We ran mBEEF on LaSrMg₄ (space group #216) and found that its atomic volume is 29 Å3/atom.
When MnCo2InGa2 (space group I4/mmm) is calculated with DFT (PBEsol), the incompressibility is 146 GPa.
When NaMoAl₂F₆ (space group #225) (fixed NaMoTl₂F₆ cell) is calculated with DFT (PBEsol), the highest spin moment of any atom is 1.873 Bohr magnetons.
We ran PET-OMAD-S (machine-learned potential) on Ti₂MoRu (space group #225) and found that its atomic volume is 15 Å3/atom.
When Ga₅NAs₄ (space group #119) is calculated with DFT (r2SCAN), the lowest zone-center optical phonon frequency (negative if imaginary) is 61.70 cm-1.
We ran r²SCAN+D3(BJ)-ATM on BeCdZn₂Te₄ (space group #160) and found that its theoretical Eg^dir is 1.605 eV.
We ran LC-ωPBE on SrZnO2 (space group R-3m) (+2.4% biaxial strain in the (0001) plane, other dimensions held) and found that its theoretical Eg^dir is 9.770 eV. When SrZnO2 (Pnma) is measured, the band gap is 3.95 eV (nanostructure, optical absorption edge).
When Ti₃Fe₃Ir₃In₂Ga (space group #44) is calculated with MACE-MPA-0 (machine-learned potential), the atomic volume is 15 Å3/atom.
When CsYIn₂I₂Br₄ (space group #1) is calculated with DFT (r2SCAN), the incompressibility is 8 GPa.
When Ta₂N (space group #162) is calculated with PET-MAD-S 1.6 (machine-learned potential), the atomic volume is 13 Å3/atom.
When MgHgSe₂ (space group #166) is calculated with DFT-LDA, the atomic volume is 26 Å3/atom.
We ran BLYP on MgCd₂SSe₂ (space group #156) (remark: doubtful: the gap is so narrow that the bands may be crossed or inverted) and found that its theoretical band-gap energy is 0.1 eV.
We ran MS0 on InGaAl₂P₄ (space group #111) and found that its ΔEf is -0.6 eV per atom.
When Ba₂Ga₃Sn (space group #25) is calculated with rSCAN, the N(E) within ~0.2 eV of EF is 0.435 states/eV per atom.
When LaYAuZn (space group #99) is calculated with MACE-MPA-0 (machine-learned potential), the ΔEf is -0.6 eV per atom.
We ran DFT (r2SCAN) on ZrPt2Cu (space group I4/mmm) (remark: without LO-TO splitting) and found that its ω_max(Γ) is 207 cm-1.